First-principles data

Q: What does revPBE0 give for Li2CrOF5 (space group Cm)?
A: The largest atomic spin magnetic moment is 1.407 μB.

Task: estimate the SCAN+rVV10 result for MnCr2Se4 (space group P-1) (-3% biaxial strain in the (001) plane).
Answer: largest atomic spin magnetic moment 4.175 μB

Q: What does PBEsol+U give for Ba2ZrMnO6 (space group Fm-3m) (remark: not the ground state)?
A: The largest atomic spin magnetic moment is 3.026 μB.

Q: What does HSE03 give for CrN (space group I4/mmm)?
A: The largest atomic spin magnetic moment is 2.538 μB.
When CrN (NaCl type) is measured, the ordered moment is 2.4 μB (for Cr, low temperature, neutron diffraction).

Q: What does r2SCAN+rVV10 give for TaIrCoAl (space group R3m) (-3% biaxial strain parallel to (110))?
A: The largest atomic spin magnetic moment is 1.603 μB, the energy difference ΔE with respect to the unstrained lattice is 38.08 meV/atom and the ⟨σ_∥⟩ (tension positive) is -15.08 GPa.

Task: estimate the r2SCAN result for rhombohedral LaFeO3 (space group R-3c) (+2.4% biaxial strain parallel to (0001)).
Answer: largest atomic spin magnetic moment 4.078 μB, energy difference ΔE with respect to the unstrained lattice 14.96 meV/atom and ⟨σ_∥⟩ (tension positive) 8.173 GPa
As measured, unstrained LaFeO3 (Pnma) has an ordered moment of 4.4 μB (for Fe, 110 K, neutron powder diffraction).

Task: estimate the r2SCAN+D3(BJ) result for CuSeO3 (space group P-1) (at p = 2 GPa) (remark: not the ground state).
Answer: largest atomic spin magnetic moment 0.672 μB
In experiments on CuSeO3 (monoclinic, P21/c) at ambient pressure, the ordered moment is 0.46 μB (for Cu, 1.5 K, neutron diffraction).

Q: What does TM give for Cu2RuBr6 (space group R-3)?
A: The largest atomic spin magnetic moment is 0.670 μB.

Q: What does r2SCAN+rVV10 give for FeC2N2SeS (space group Cm) (remark: not the ground state)?
A: The largest atomic spin magnetic moment is 3.376 μB.

Task: estimate the HISS result for O3-CoO2.
Answer: largest atomic spin magnetic moment 1.106 μB

Q: What does PBEsol give for EuOH (space group R-3m)?
A: The largest atomic spin magnetic moment is 6.087 μB.

Task: estimate the r2SCAN result for PbSc2RuO6 (space group R3) ((0001) plane strained biaxially by +2%, remaining dimensions unchanged).
Answer: largest atomic spin magnetic moment 1.300 μB, energy difference ΔE with respect to the unstrained lattice 11.46 meV/atom and ⟨σ_∥⟩ (tension positive) 6.963 GPa